In2AsP (P-4m2), neutral vacancy on the indium sublattice, supercell size: 32 atoms, reference: pure elements by PBEsol => defect formation energy 3.8 eV
SiO2 (P6222) by SevenNet-l3i5+D3(BJ) (machine-learned potential) => volume 14 Å³/atom; vs experiment: volume = 13.23 Å³/atom (diffraction)
B6N3Sb2P (P31m) by PET-OMAD-S (machine-learned potential) (remark: doubtful: the cell and its end members may not have kept one structure) => energy of mixing from B2NP and B2NSb in the P3m1 structure 34.71 meV/atom
W2GeSi3 (Amm2) by PBE (remark: doubtful) => density of states within about 0.2 eV of the Fermi level 0.112 states/eV per atom
ZrI2 (Pmn21), sheet, 1 layer by HSE06@PBE => electron affinity 3.3 eV
ScInGa2O6 (P-3m1), (10-10) surface, 11.5 Å film by PBEsol => electron affinity 4.5 eV
MgHg2SeTe2(100) surface (I-4m2), 4.6-Å-thick slab by LDA => theoretical smallest direct gap 1.284 eV
B1 PbTe(001) surface, 12.9-Å-thick slab by HSE06 => ionization energy 4.8 eV; vs experiment: PbTe (Fm-3m): ionisation energy = 5 eV (photoemission threshold)